Calculated properties

We ran r2SCAN on Cr3Si (Fm-3m) (+0.8% uniaxial strain along [001]) (remark: doubtful) and found that its lowest optical phonon at the zone centre (negative if imaginary) is 209.8 cm⁻¹. We ran PBEsol on GaRb₃F₆ (No. 2) and found that its lattice constant a is 6.217 Å, its lattice constant b is 6.256 Å, its lattice constant c is 6.407 Å, its density is 4.049 g/cm³, its mean distance to the nearest neighbour is 2.166 Å and its mean distance from Rb to its 6 nearest neighbours is 2.819 Å. We ran PBEsol on Zr6RuIn2 (P-62m) and found that its lowest optical phonon at the zone centre (negative if imaginary) is 71.99 cm⁻¹. We ran PET-MAD-S 1.6 (machine-learned potential) on GaIn₂La₃ (No. 164) and found that its volume is 29.3 Å³/atom. We ran r2SCAN on CdBeGe₂P₄ (No. 82) and found that its bulk modulus is 82 GPa. We ran r2SCAN on VIn₂AsO₈ (No. 38) and found that its density is 4.992 g/cm³, its mean distance to the nearest neighbour is 1.769 Å, its lattice constant a is 6.766 Å, its lattice constant b is 5.674 Å, its lattice constant c is 8.379 Å and its mean distance from V to its 4 nearest neighbours is 1.716 Å. We ran PET-MAD-S 1.6 (machine-learned potential) on Sr₂SSe (No. 160) and found that its mean lattice thermal conductivity at 300 K is 4.687 W/(m K), its lattice thermal conductivity across the c axis at 300 K is 4.785 W/(m K), its lattice thermal conductivity along the c axis at 300 K is 4.492 W/(m K) and its mean lattice thermal conductivity at 300 K with a single isotope of each element is 4.764 W/(m K). We ran PET-OMAD-S+D3(BJ) (machine-learned potential) on BeHg2Zn2Se5 (I-4m2) (+1.2% uniaxial strain along [100]) and found that its lowest optical phonon at the zone centre (negative if imaginary) is 25.02 cm⁻¹. When Cs2Sn2Br3Cl2I (Amm2) is calculated with PBEsol (remark: doubtful: the cell and its end members may not have kept one structure), the energy of mixing from Cs2Sn2Cl5I and Cs2Sn2Br5I in the Amm2 structure is 2.691 meV/atom. When TaScO₄ (No. 109) (fixed IrTaO₄ cell) is calculated with evGW0@r2SCAN, the calculated smallest direct gap is 5.554 eV. When TlCsO₂ (No. 160) is calculated with r2SCAN+rVV10, the calculated smallest direct gap is 1.479 eV. When ReV₇ (No. 139) is calculated with PET-OMat-S (machine-learned potential), the bulk modulus is 193 GPa. We ran PET-OMat-S+D3(BJ) (machine-learned potential) on As₂S₂Se (No. 166) and found that its lowest optical phonon at the zone centre (negative if imaginary) is -41.40 cm⁻¹. When BiSnCaBa (No. 47) is calculated with PET-OMAD-S (machine-learned potential), the bulk modulus is 34 GPa. When GeSi₅C₂ (No. 38) is calculated with mBEEF, the volume is 15.0 Å³/atom. We ran HISS on SnRu₂Zr (No. 225) (remark: without LO-TO splitting) and found that its top optical phonon is 235 cm-1. We ran r2SCAN on La₃Ge (No. 139) and found that its energy of formation is -0.40 eV/atom. When Zn₂BeSTe₂ (No. 186) (biaxial ε_∥ = -3%, (112̄0) plane) is calculated with PET-OMAD-S (machine-learned potential), the volume is 22.3 Å³/atom. When Be₂Cd₂S₃Se (No. 38) (at 5 GPa) is calculated with CAM-B3LYP, the calculated band gap is 5.45 eV. When HfPtGe2 (P4/nmm) is calculated with PBEsol (remark: without LO-TO splitting), the top optical phonon is 216 cm-1. When Ta2Ru2CN (Pm) is calculated with HSE06, the energy of formation is -0.29 eV/atom. When Sn₃SiGe₄ (No. 8) (at 0.5 GPa) is calculated with SCAN, the density of states within about 0.2 eV of the Fermi level is 0.086 states/eV per atom. We ran r2SCAN on RhPd₃ (No. 221) and found that its volume is 14.6 Å³/atom. We ran PBEsol on Al₂ZnSe₄ (No. 111) (+1.5% strain along [110], no Poisson relaxation) and found that its lowest optical phonon at the zone centre (negative if imaginary) is 77.50 cm⁻¹, its mean electronic relative permittivity is 6.616 and its long-wavelength refractive index (mean over directions) is 2.572. We ran PET-OMAD-S (machine-learned potential) on GaAg₅Ca (No. 119) and found that its shear modulus (Hill average) is 24.09 GPa, its Young's modulus (Hill average) is 65.78 GPa, its elastic constant C11 is 107.0 GPa, its elastic constant C12 is 75.48 GPa, its elastic constant C13 is 54.04 GPa and its elastic constant C33 is 152.2 GPa. We ran r2SCAN on Ti (No. 191) and found that its density of states within about 0.4 eV of the Fermi level is 1.023 states/eV per atom. When P4O2S2TeSe (Cm) is calculated with rVV10, the volume is 20.2 Å³/atom. When SiSn (No. 24) is calculated with HSE12, the calculated band gap is 0.91 eV. When LiRbBr₂ (No. 71) (at 3 GPa) is calculated with PBEsol, the volume is 26.8 Å³/atom. Measurements on LiRbBr2 (Cmcm) at ambient pressure find a volume of 31.56 Å³/atom (diffraction). When AuNiY₂C (No. 123) is calculated with MACE-MPA-0 (machine-learned potential), the bulk modulus is 105 GPa. We ran PBEsol on CsPSSe₂ (No. 71) and found that its bulk modulus is 8 GPa. We ran PET-OMAD-S (machine-learned potential) on CuAu₃ (No. 139) (biaxial ε_∥ = -2.4%, (100) plane) and found that its lowest optical phonon at the zone centre (negative if imaginary) is 86.62 cm⁻¹.